r2SCAN+rVV10 run on Sr₄Ba₂N₃H₃ [C2/m, monoclinic], (010) in-plane biaxial strain of +1.5% finished: computed band gap = 1.98 eV
rev-vdW-DF2 run on MoH₃F₃ [R3m, rhombohedral] finished: computed band gap = 2.33 eV
r²SCAN run on GaZn₃Au₄Ca₂ [P4̄m2, tetragonal], under uniaxial strain of -1.5% in the [110] direction finished: computed band gap = 0.00 eV
HSE06 run on NbAs [I4₁md, tetragonal], shear strain of +1.5% between the [100] and [001] directions finished: computed band gap = 0.00 eV [experimental value: unstrained NbAs (I41md): band gap 0 eV (metallic, no gap)]
TM run on Sn₅Si₄C₃ [Pm, monoclinic], constrained to the Ge₅Si₄C₃ lattice finished: computed band gap = 0.00 eV
HSE06+D3(BJ) run on Ti₂VS₂Se₄ [P3m1, trigonal], constrained to the TaTi₂S₂Se₄ lattice finished: computed band gap = 0.00 eV
r2SCAN+D3(BJ) run on C₂₂H₁₂O₂ [P1, triclinic] finished: computed band gap = 1.55 eV
WC run on RuSc₄ [I4/m, tetragonal], constrained to the Sc₄Co lattice finished: computed band gap = 0.00 eV
WC run on LuZrFeGe2 [C2/m] finished: computed band gap = 0.00 eV
HSE06+D3 run on HfPtO4 [Cmmm], started as P2/m finished: computed band gap = 2.21 eV
BEEF-vdW run on Mo₃Nb₂Ti [Cmmm, orthorhombic], (010) in-plane biaxial strain of -0.75% finished: computed band gap = 0.00 eV
QSGW run on ordered Ba₀.₅Sr₀.₅LiSb [P3̄m1, trigonal] finished: computed band gap = 1.39 eV
r2SCAN+rVV10 run on Pb₂HfMgO₆ [F4̄3m, cubic] finished: computed band gap = 2.05 eV
TM run on CrHf₃Se₈ [P3̄m1, trigonal] finished: computed band gap = 0.00 eV
CAM-B3LYP run on RhCoCuF₆ [P312, trigonal], parallel (FM) spin order finished: computed band gap = 4.50 eV
DD-RSH-CAM+SOC run on SnPt2S3Se3 [P3m1], -0.8% biaxial strain in the (0001) plane finished: computed band gap = 1.16 eV
HSE06+D3 run on Sb₂Te₃ [P3̄m1, trigonal], under uniaxial strain of +3% in the [11̄00] direction finished: computed band gap = 0.48 eV [experimental value: unstrained Sb2Te3 (R-3m): band gap 0.3 eV (300 K)]
r²SCAN run on SnPtCo₂Ge [Amm2, orthorhombic], P = 6 GPa finished: computed band gap = 0.00 eV
HSE06@PBE run on LaCsS₂ [R3̄m, rhombohedral] finished: computed band gap = 3.36 eV
r²SCAN run on Sn₂V [P6₂22, hexagonal] finished: computed band gap = 0.00 eV
PBEsol run on TaInO₄ [P2₁2₁2, orthorhombic] finished: computed band gap = 2.86 eV
HSE06 run on AlAg₃La₂ [Fmmm, orthorhombic], shear strain of +4.5% between the [001] and [010] directions finished: computed band gap = 0.00 eV
r²SCAN run on Ca2RuO4 [Cmce], at 16 GPa finished: computed band gap = 0.00 eV
mBEEF run on Sn₃S₂Te₄ [P3m1, trigonal], under uniaxial strain of +3% in the [112̄0] direction finished: computed band gap = 0.00 eV